First-principles data

| Crystal | Symmetry | System | Theory | Result | experiment |
|---|---|---|---|---|---|
| intermetallic MnFePtNi (110) surface | #99 | 5.7 Å film | DFT-PBEsol | net moment 1.97 μB/atom | - |
| CuBiSCl2 | #63 | - | PBE+D3(BJ) | lattice constant a 4.016 Å; lattice constant b 12.52 Å; lattice constant c 8.443 Å | a = 3.978, b = 12.763, c = 8.604 Å (orthorhombic Cmcm, precession-assisted 3D electron diffraction, on the paper's own axes) |
| α-quartz SiO2 (0001) surface | - | 7.3 Å film | DFT-PBEsol | surface energy 2.37 J/m2 | SiO2 (quartz, P3121): mean surface energy 0.78 J/m² (powder) |
| intermetallic AuSn4 | #15 | neutral H_i center, 30-atom cell, from the pure elements | DFT-PBEsol | defect formation energy 0.63 eV | - |
| SnSi2 | P3m1 | Co substituting for Si (site 6 of 8), 1 in 32 | DFT-PBE | computed gap between filled and empty levels 0.000 eV | - |
| WTaN2 | P-6m2 | neutral N vacancy, 36-atom cell | DFT-PBEsol | density of states within about 0.4 eV of the Fermi level 0.311 states/eV per atom | - |
| BaPtZnGa | R3m | - | DFT-r2SCAN | density of states within about 0.2 eV of the Fermi level 0.449 states/eV per atom; mean Fermi velocity 5.914 10⁵ m/s | - |
| zinc-blende InP | #216 | Si_In center, 1 in 16 | DFT (LDA) | lattice constant a 5.808 Å; mean distance from the doped site to its 4 nearest neighbours 2.295 Å; change in volume per atom -1.323 % | - |